DFT results

When cubic LiH (space group F-43m, No. 216) is calculated with HISS, the HISS-predicted energy gap is 5.78 eV and the calculated smallest vertical gap relative to the band gap E_g, both from HISS is 1.20 eV.

We ran HISS on monoclinic CuBSeS (space group Cc, No. 9) and found that its HISS-predicted energy gap is 2.79 eV and its calculated smallest vertical gap relative to the band gap E_g, both from HISS is 0.00 eV.

When ZnAl3GeN5 (space group P21) is calculated with HISS, the HISS-predicted energy gap is 4.78 eV and the calculated smallest vertical gap relative to the band gap E_g, both from HISS is 0.00 eV.

When ZB GaAs is calculated with HISS, the HISS-predicted energy gap is 1.73 eV and the calculated smallest vertical gap relative to the band gap E_g, both from HISS is 0.00 eV. As measured, GaAs (F-43m) has a band gap of 1.4 eV (cubic, 298 K).

When tetragonal CuBe2BS4 (space group P-42m, No. 111) is calculated with HISS, the HISS-predicted energy gap is 3.11 eV and the calculated smallest vertical gap relative to the band gap E_g, both from HISS is 0.22 eV.

When tetragonal CrBeC2 (space group I-42d, No. 122) is calculated with HISS, the HISS-predicted energy gap is 0.10 eV and the calculated smallest vertical gap relative to the band gap E_g, both from HISS is 1.12 eV.

When sulvanite-type Cu3TaS4 (space group P-43m, No. 215) is calculated with HISS, the HISS-predicted energy gap is 3.28 eV and the calculated smallest vertical gap relative to the band gap E_g, both from HISS is 0.54 eV. In experiments on it, the band gap is 2.83 eV (powder, optical spectroscopy).

We ran HISS on Zn2AlPN4 (space group I-4) and found that its HISS-predicted energy gap is 5.11 eV and its calculated smallest vertical gap relative to the band gap E_g, both from HISS is 0.57 eV.